DFT results

compound, space group, system, functional, result, experiment
Ga2 In1 Lu1 O6, No. 164, -, DFT-PBEsol, hole effective mass (harmonic mean over directions) 1.991 m_e, -
Mg1 S3 Ti1, No. 99, -, LDA+U, calculated lowest direct band-gap energy E_dir 1.441 eV, -
Bi1 S6 Sb3, -, 2D slab, HSE06@PBE, calculated lowest direct band-gap energy E_dir 1.536 eV, -
alpha-molybdenum disilicide, -, -, revPBE, atomic volume 13.7 Å^3/atom, volume 13.42 Å³/atom (diffraction)